Crystal, Space group, Case, Functional, Remark, Result, lab value
TiSnO3, #182, -, TASK, -, calculated band gap 1.92 eV, "TiSnO3 (R-3): band gap = 1.82 eV (powder, diffuse reflectance)"
LiRhIn2, #225, -, r²SCAN, -, net magnetic moment μ 0.00 Bohr magnetons per atom, -
FeIrO2, #166, -, "Meep, on r2SCAN+U", -, wire-grid polarizer extinction ratio at 365 nm 16.4 dB; wire-grid transmission for the passed polarisation at 365 nm 61 %, -
MgCdS2, I-42d, "bands: hse06, direction: fastest, kelvin: 300, field: 100, length: 50, alpha: 0.28", "ensemble Monte Carlo (on r2SCAN's valleys corrected by HSE06, with an input set by hand)", with an input chosen by hand, transient electron drift velocity averaged over the initial 50 nm at 100 kV/cm 1.63 10⁷ cm/s; electron mobility parallel to the electric field (Monte Carlo) 290 cm2/V·s, -
(011)-oriented CaFeSbO5 surface, #15, -, r2SCAN+U, perhaps lowered by a distortion, surface energy γ 1.25 J m-2, -
MnPtGa, F-43m, -, r²SCAN, -, largest atomic magnetic moment 3.99 μ_B; μ_0M 0.00 T; absolute spin polarisation at the Fermi level 0.00 %; E(lowest non-FM order) − E(FM) -134 meV per magnetic atom, saturation moment per atom = 1.06 μB (C1_b half-Heusler)
ordered Mg0.75Cd0.25Po, #121, -, r2SCAN+rVV10, -, atomic volume 36.7 Å³/atom, -
alumotantite (AlTaO4), -, -, HSE06, -, atomic volume 10.0 Å³/atom, volume = 10.06 Å³/atom (diffraction)
Tc7N, #148, -, r²SCAN, -, atomic volume 13.2 Å³/atom, -
(101)-oriented Zr2NbTe7 surface, #139, -, r2SCAN+rVV10, -, surface energy γ 0.83 J m-2, -
LiCu3Ti2O6, #12, -, r2SCAN+U, -, atomic volume 11.2 Å³/atom, -
Sc3C4, #123, -, r²SCAN, -, atomic volume 12.1 Å³/atom, -
Ti2RuO6, #136, -, "HSE06, on the structure from r2SCAN", -, electronic part of the relative permittivity (ε_el) 7.07, -
CoNi, #141, -, r²SCAN, -, calculated band gap 0.00 eV, -
(110)-oriented Pd3Pt2In3 surface, #65, -, r²SCAN, -, E_vac − E_F 4.53 eV, -
V4Mo3, R-3, -, r²SCAN, -, formation energy per atom -0.10 eV per atom, -
Ga3AsS3, #186, -, r²SCAN, -, optical dielectric constant calculated with r2SCAN 7.03, -
Na2CuAuO4, P2/m, temperature: 300, r2SCAN+U, -, c-axis lattice thermal conductivity at 300 K from the Boltzmann transport equation with r2SCAN+U 5.36 W/(m·K), -
CaSiN2, Pna21, (100) surface, r²SCAN, -, ionisation energy 3.47 eV, -
Ag2CdGeS4, #121, -, r²SCAN, -, formation energy per atom -0.43 eV per atom, -
LiAlSiTe4, #82, -, r²SCAN, -, modulus of rigidity (G) 14 GPa; Young's modulus (Y) 36 GPa, -
BiVO4, P21/c, -, HSE06, -, calculated band gap 3.65 eV, -
ordered Mg0.5Cd0.5Se2, #14, -, r2SCAN+rVV10, -, modulus of rigidity (G) 29 GPa; Young's modulus (Y) 75 GPa, -
GaP3N6, Fdd2, -, Boltzmann equation in r2SCAN, -, "relative coherence contribution to the lattice thermal conductivity at 300 K (BTE, r2SCAN) 2.49 %; ratio of largest to smallest principal lattice thermal conductivity at 300 K from the phonon Boltzmann equation at the r²SCAN level 1.81; lowest directional κ_L at 300 K (r2SCAN) 15.5 W/(m·K); average relative linewidth ⟨Γ/ω⟩ at 300 K from the r2SCAN phonon Boltzmann equation 0.60 %; κ_l,avg (300 K, phonon BTE, r2SCAN) 21.60 W/(m·K)", -